Q: What does MACE-MPA-0 (machine-learned potential) give for Mn6IrAu (P-6m2) (remark: without LO-TO splitting)?
A: The ω_max(Γ) is 200 1/cm.

Q: What does PET-OMAD-S (machine-learned potential) give for TiAl3-type TaGa3 ((001) biaxial strain, ε∥ = +2%, ε⊥ = 0) (remark: without LO-TO splitting)?
A: The ω_max(Γ) is 193 1/cm.

Q: What does PBE+D3(BJ) give for CdI2-type HfS2 (uniaxial [1-100] strain of -1%) (remark: without LO-TO splitting)?
A: The ω_max(Γ) is 333 1/cm.
In experiments on unstrained HfS2 (1T, P-3m1), the highest zone-centre phonon is 337.4 cm⁻¹ (single crystal, 300 K, Raman scattering).

Task: estimate the PET-MAD-S 1.6 (machine-learned potential) result for ScAlN2 (R-3m) (remark: without LO-TO splitting).
Answer: ω_max(Γ) 771 1/cm

Task: estimate the MACE-MPA-0 (machine-learned potential) result for MoSn3S8 (R-3m) (remark: without LO-TO splitting).
Answer: ω_max(Γ) 299 1/cm

Q: What does MACE-MPA-0 (machine-learned potential) give for LaYGa2O6 (Fm-3m) (remark: without LO-TO splitting)?
A: The ω_max(Γ) is 790 1/cm.

Q: What does PET-OMAD-S (machine-learned potential) give for Al5P4As (Cm) (remark: without LO-TO splitting)?
A: The ω_max(Γ) is 431 1/cm.

Q: What does SevenNet-0 (machine-learned potential) give for CsLiTa2O6 (Pmm2) (remark: without LO-TO splitting)?
A: The ω_max(Γ) is 895 1/cm.

Task: estimate the LDA result for PbSnTe2 (R-3m) (remark: without LO-TO splitting).
Answer: ω_max(Γ) 112 1/cm
When Pb0.5Sn0.5Te (alloy, cubic rocksalt, Fm-3m) is measured, the highest zone-centre phonon is 41.13 cm⁻¹ (300 K, inelastic neutron scattering).

Q: What does PET-MAD-S 1.6 (machine-learned potential) give for SrMgS2 (R-3m) (uniaxial [11-20] strain of +2%) (remark: without LO-TO splitting)?
A: The ω_max(Γ) is 284 1/cm.

Task: estimate the PET-OMAD-S+D3(BJ) (machine-learned potential) result for InAs (under biaxial strain of -2.4% in the (001) plane) (remark: without LO-TO splitting).
Answer: ω_max(Γ) 228 1/cm
In the lab, unstrained InAs (F-43m) shows a highest zone-centre phonon of 215 cm⁻¹ (polycrystal, far-infrared reflectivity).

Q: What does GFN1-xTB (tight binding) give for SiGe (Amm2) (+1.2% biaxial strain in the (100) plane) (remark: without LO-TO splitting)?
A: The ω_max(Γ) is 386 1/cm.
Experimentally, Si0.5Ge0.5 (diamond-type random alloy, Fd-3m) has a highest zone-centre phonon of 490 cm⁻¹ (film, 300 K, Raman scattering).

Q: What does PET-OMat-S+D3(BJ) (machine-learned potential) give for C40 CrSi2 (1.5 GPa) (remark: without LO-TO splitting)?
A: The ω_max(Γ) is 494 1/cm.
As measured, CrSi2 (P6422) at ambient pressure has a highest zone-centre phonon of 456 cm⁻¹ (single crystal, 295 K, circularly polarised Raman).

Task: estimate the MACE-MPA-0+D3(BJ) (machine-learned potential) result for PtS2 (P-3m1) (uniaxially strained by -1.5% along [11-20], zero transverse strain) (remark: doubtful: it relaxed to a cell whose proportions differ from the given one's by over 8%; without LO-TO splitting).
Answer: ω_max(Γ) 331 1/cm
In experiments on PtS2 (P-3m1), the highest zone-centre phonon is 343 cm⁻¹ (film, Raman).

Task: estimate the PET-OMat-S (machine-learned potential) result for Co6ZrSiGe5 (P-6m2) (remark: without LO-TO splitting).
Answer: ω_max(Γ) 387 1/cm

Q: What does PET-OMat-S (machine-learned potential) give for MoSnS4 (Cmmm) (remark: without LO-TO splitting)?
A: The ω_max(Γ) is 338 1/cm.

Q: What does RPBE give for BaMgBiCl (P4/nmm) (remark: without LO-TO splitting)?
A: The ω_max(Γ) is 297 1/cm.

Q: What does SevenNet-0 (machine-learned potential) give for HfZr2TiSe8 (P-4m2) (remark: without LO-TO splitting)?
A: The ω_max(Γ) is 191 1/cm.

Task: estimate the SevenNet-0 (machine-learned potential) result for SiZrO4 (Cmmm) (remark: without LO-TO splitting).
Answer: ω_max(Γ) 828 1/cm
Measurements on SiZrO4 (zircon, tetragonal, I41/amd) find a highest zone-centre phonon of 1008 cm⁻¹ (Raman spectroscopy).

Q: What does PET-OMat-S (machine-learned potential) give for MgZnSeTe (Pmm2) (+1.5% biaxial strain in the (001) plane) (remark: without LO-TO splitting)?
A: The ω_max(Γ) is 264 1/cm.

Task: estimate the rev-vdW-DF2 result for graphite (C) (P63/mmc) (+1% biaxial strain in the (0001) plane, other dimensions held) (remark: without LO-TO splitting).
Answer: ω_max(Γ) 1509 1/cm
As measured, unstrained C (graphite, P63/mmc) has a highest zone-centre phonon of 1588 cm⁻¹ (E1u infrared-active mode, infrared spectroscopy).

Q: What does PBE+D3(BJ) give for ZrCl4 (P2/c) (-4.5% uniaxial strain along [010], other dimensions held) (remark: without LO-TO splitting)?
A: The ω_max(Γ) is 398 1/cm.

Q: What does GGA-PBEsol give for rutile MgF2 (P42/mnm) (+1% biaxial strain in the (001) plane, other dimensions held) (remark: without LO-TO splitting)?
A: The ω_max(Γ) is 490 1/cm.
Experimentally, unstrained MgF2 (rutile, P42/mnm) has a highest zone-centre phonon of 511.2 cm⁻¹ (single crystal, 300 K, Raman spectroscopy).

Task: estimate the PBE+D3(BJ) result for Mo2Se3Te (P3m1) (uniaxial [0001] strain of +1.5%) (remark: without LO-TO splitting).
Answer: ω_max(Γ) 342 1/cm